DFT results

GaAsSiSe (space group P3m1, trigonal) / r2SCAN+D3(BJ) / lattice constant a: 3.716 Å / lattice constant c: 7.921 Å / density: 4.413 g/cm³ / mean distance to the nearest neighbour: 2.397 Å
ordered Mg0.75Hg0.25S (space group Cmmm, orthorhombic) / vdW-DF3-opt1 / volume: 18.5 Å³ per atom
YAlSe3 (space group R3m, rhombohedral) / r2SCAN+rVV10 / formation energy: -1.44 eV per atom
ZnCu2Cl4 (space group I-42m), at 16 GPa / DFT-r2SCAN / static dielectric constant: 6.1
CsSnTlCl6 (space group P312, trigonal) / G0W0+BSE / binding energy of the lowest direct exciton: 1.321 eV / energy of the lowest bright exciton: 2.631 eV / refractive index at 589 nm with excitons: 1.831
NaYSe2 (space group P-3m1), on the lattice of NaInSe2 / DFT-r2SCAN / mean distance to the nearest neighbour: 2.865 Å / mean distance from the Y site to its 6 nearest neighbours: 2.834 Å
B19 WIr, +1.5% biaxial strain in the (100) plane, other dimensions held / PET-OMat-S (machine-learned potential) / energy relative to the unstrained cell: 14.87 meV/atom / mean in-plane stress, positive in tension: 10.14 GPa
CaSc2Se4 (space group I422, tetragonal) / DFT-HSE06 / calculated band gap: 2.16 eV
Sc5Al3N8 (space group Immm) / PET-OMAD-S (machine-learned potential) / lowest optical phonon at the zone centre (negative if imaginary): 97.34 cm⁻¹
AlB2N3 (space group P-4m2, tetragonal), +1% biaxial strain in the (001) plane / DFT-HSE06 / calculated band gap: 3.59 eV
scheelite-type strontium molybdate / r2SCAN+SOC / volume: 14.6 Å³ per atom; vs measured: volume 14.59 Å³/atom (diffraction)
Rb2PdTeSe (space group Imm2) / r2SCAN+D3(BJ)-ATM (remark: without LO-TO splitting) / highest zone-center phonon: 214 cm⁻¹
TiPdAs (space group P-62m, hexagonal) / DFT (LDA) (remark: doubtful: it includes the strain energy of another functional's geometry) / formation energy: -0.76 eV per atom
BaSrCdB2O6 (space group Cm) / BLYP (remark: doubtful) / hole mass (harmonic mean over directions): 1.496 m_e
Hf2OSe (space group R3m, rhombohedral) / DFT-r2SCAN / density of states within about 0.2 eV of the Fermi level: 0.330 states/eV per atom / mean Fermi velocity: 5.132 10⁵ m/s / Drude plasma energy (mean over directions): 4.558 eV / Drude plasma energy (in the basal plane): 4.890 eV / Drude plasma energy (along c): 3.807 eV / resistivity times mean free path, ρλ (mean over directions): 15.59 10⁻¹⁶ Ω m²
Fe2RuIn3 (space group P4/mmm, tetragonal) / DFT-PBEsol (remark: doubtful) / lattice constant c: 8.906 Å
CaSe2 (space group C2/c, monoclinic) / DFT-PBEsol / volume: 24.8 Å³ per atom
Pb3HgSTe3 (space group R3m, rhombohedral) / DFT-HSE06 / density: 8.350 g/cm³ / mean distance to the nearest neighbour: 3.085 Å / lattice constant a: 4.442 Å / lattice constant c: 43.19 Å / mean distance from the Hg site to its 6 nearest neighbours: 3.064 Å
TaIr2 (space group P2/m, monoclinic) / HSEsol / calculated band gap: 0.00 eV
Ni3Sb (space group P63/mmc, hexagonal) / optPBE-vdW / formation energy: -0.09 eV per atom; vs measured: Ni3Sb (δ, Pmmn): formation enthalpy -75.3 kJ/mol
monoclinic gallium oxide, +1.2% biaxial strain in the (100) plane / GFN1-xTB (tight binding) / energy relative to the unstrained cell: 1.216 meV/atom / mean in-plane stress, positive in tension: 1.426 GPa
Nb5MoSn2 (space group P-4m2) / DFT-r2SCAN / density of states within about 0.2 eV of the Fermi level: 1.067 states/eV per atom
GaAl2N3 (space group Immm), +0.75% biaxial strain in the (010) plane / evGW0@r2SCAN / calculated band gap: 4.48 eV; vs measured: GaAl2N3 (alloy, P63mc): band gap 4.87 eV (film, optical transmittance and reflectance)
chalcopyrite copper gallium sulfide (space group I-42d, tetragonal), +1.5% biaxial strain in the (001) plane / DFT-PBEsol / lowest optical phonon at the zone centre (negative if imaginary): 82.32 cm⁻¹